W2MoS4Se2 in No. 8, 2D slab, 1L nanosheet by HSE06@PBE => calculated smallest direct gap 2.329 eV
TaSi2C2Sn in No. 156 by r²SCAN => energy of formation 0.19 eV per atom
Hg3ZnSe2Te2 in Cm, (010) surface, 4.4 Å film by GGA-PBEsol => calculated smallest direct gap 1.411 eV
Ni3Sn4 in C2/m, (001) surface, 9.9 Å film by GGA-PBE => work function 4.03 eV
TiSn2S6 in C2/m, sheet, 1 layer by PBE+D3(BJ) => cleavage energy 0.36 J/m²
ZrN in P63/mmc, (10-10) surface, 5.5 Å film by CHGNet 0.3.0 (machine-learned potential) => surface energy 0.92 J/m²
TiO2(B), (110)-oriented surface, film thickness 10.6 Å by r²SCAN => ionization potential 7.61 eV [measured: TiO2 (P42/mnm): ionisation energy 8 eV ((110) face)]
platinum sulfide (PtS2), Al atom occupying a Pt lattice site (AlPt) in a sheet, x_Al = 8.33% by GGA-PBEsol => largest spin moment on one atom 0.026 μB